{"compound": "YIr3B2", "space_group": "P6/mmm", "method": "LDA (VWN)", "density of states within about 0.2 eV of the Fermi level [states/eV per atom]": 0.338}
{"compound": "WS3", "space_group": "Pmma", "method": "DFT-HSE06", "remark": "doubtful: it relaxed to a cell whose proportions differ from the given one's by over 8%", "formation energy [eV per atom]": -0.06}
{"compound": "CuPt-ordered GaAlAs2", "space_group": "No. 160", "method": "GFN1-xTB (tight binding)", "volume [Å³ per atom]": 24.4}
{"compound": "BaPtSn2", "space_group": "R-3m", "method": "GAM", "volume [Å³ per atom]": 30.1}
{"compound": "Cu2InGaO4", "space_group": "C2/m", "method": "DFT-PBEsol", "electron effective mass [electron masses]": 0.46}
{"compound": "Mg2VO4", "space_group": "No. 12", "method": "DFT-PBEsol", "formation energy [eV per atom]": -2.49}
{"compound": "MgTaCu2", "space_group": "No. 123", "method": "DFT-PBEsol", "bulk modulus [GPa]": 120}
{"compound": "Mg2Si2PSb3", "space_group": "No. 5", "method": "PBEsol+D3(BJ)", "computed band gap [eV]": 0.71}
{"compound": "B4N3P", "space_group": "Cm", "method": "DFT-PBEsol", "bulk modulus [GPa]": 289}
{"compound": "Fr2AuCl5", "space_group": "No. 123", "method": "v2-sregTM", "density of states within about 0.2 eV of the Fermi level [states/eV per atom]": 0.453}
{"compound": "AlSb (aluminium antimonide)", "space_group": "No. 216", "system": "+0.8% biaxial strain in the (110) plane", "method": "DFT (LDA)", "volume [Å³ per atom]": 28.8, "measured": "unstrained AlSb (F-43m): volume = 28.86 Å³/atom (diffraction)"}
{"compound": "Ti2Cd", "space_group": "No. 139", "method": "BEEF-vdW", "remark": "without LO-TO splitting", "highest zone-center phonon [cm⁻¹]": 266}
{"compound": "Mg4RhCd", "space_group": "No. 123", "method": "PET-OMAD-S (machine-learned potential)", "remark": "doubtful: it relaxed to a cell whose proportions differ from the given one's by over 8%", "elastic constant C44 [GPa]": 55.93, "Poisson's ratio (Hill average)": 0.293}
{"compound": "ZrS (zirconium monosulfide)", "space_group": "No. 129", "method": "TM", "volume [Å³ per atom]": 17.7, "measured": "volume = 19.88 Å³/atom (diffraction)"}
{"compound": "SiC", "space_group": "P3m1", "system": "-3% uniaxial strain along [11-20]", "method": "HISS", "computed band gap [eV]": 2.84, "measured": "unstrained SiC (α (wurtzite), P63mc): band gap = 3.3 eV (indirect)"}
{"compound": "Nb2TaMo3", "space_group": "Cmm2", "method": "PET-OMAD-S (machine-learned potential)", "remark": "without LO-TO splitting", "highest zone-center phonon [cm⁻¹]": 245}
{"compound": "half-Heusler LiCaP", "method": "PET-OMAD-S (machine-learned potential)", "formation energy [eV per atom]": -0.96}
{"compound": "GaAlN2", "space_group": "No. 160", "system": "-1% biaxial strain in the (10-10) plane", "method": "DFT-PBEsol", "energy relative to the unstrained cell [meV/atom]": 2.749, "mean in-plane stress, positive in tension [GPa]": -4.071}
{"compound": "NiPtF6", "space_group": "No. 148", "method": "PET-OMat-S (machine-learned potential)", "remark": "doubtful: the cell and its end members may not have kept one structure", "energy of mixing from PtF3 and NiF3 in the R-3c structure [meV/atom]": -285.4}
{"compound": "rhombohedral KNbO3", "space_group": "R3m", "system": "+4.5% uniaxial strain along [11-20]", "method": "DFT-HSE06", "computed smallest direct gap [eV]": 4.749}
{"compound": "CrB-type yttrium monosilicide", "system": "+1.6% uniaxial strain along [100]", "method": "DFT-PBEsol", "remark": "without LO-TO splitting", "highest zone-center phonon [cm⁻¹]": 351}
{"compound": "WSnS2Se2", "space_group": "No. 164", "method": "rVV10+SOC", "density of states within about 0.2 eV of the Fermi level [states/eV per atom]": 0.308}
{"compound": "PbSiTeO6", "space_group": "No. 149", "method": "mBJ", "electron effective mass [electron masses]": 0.58}
{"compound": "Ag2CdGeS4", "space_group": "No. 121", "system": "+1% uniaxial strain along [100]", "method": "B3LYP", "computed smallest direct gap [eV]": 1.913, "measured": "unstrained Ag2CdGeS4 (Pna21): band gap = 2.32 eV (UV/vis/NIR diffuse reflectance)"}